Simulation summary

DFT-LDA gives monoclinic Ga2S3 (Cm) a volume of 22.5 Å³ per atom. Measurements on Ga2S3 (Cc) find a volume of 21.34 Å³/atom (294 K, diffraction).
r²SCAN predicts that hexagonal TiCoGe (P-62m) (+3.6% biaxial strain parallel to (0001)) (remark: doubtful) has a volume of 13.8 Å³ per atom.
r²SCAN predicts that orthorhombic KTaO3 (Cmmm) has a volume of 13.4 Å³ per atom. In experiments on KTaO3 (Pm-3m), the volume is 12.69 Å³/atom (298 K, diffraction).
r²SCAN+D3(BJ) predicts that tetragonal TaNb5Si4 (P4/m) has a volume of 15.6 Å³ per atom.
PBE0-1/3 gives tetragonal SiS2 (I-42d) (-0.8% biaxial strain parallel to (001)) a volume of 22.0 Å³ per atom. When unstrained SiS2 (I-42d) is measured, the volume is 21.34 Å³/atom (diffraction).
r²SCAN+SOC gives tetragonal Ca3Ag2Si (P4/mmm) a volume of 24.2 Å³ per atom.
SG4 gives tetragonal La3Zn2Ge (P4/mmm) a volume of 25.1 Å³ per atom.
GGA-PBEsol predicts that tetragonal NbCu (P4/mmm) has a volume of 14.5 Å³ per atom.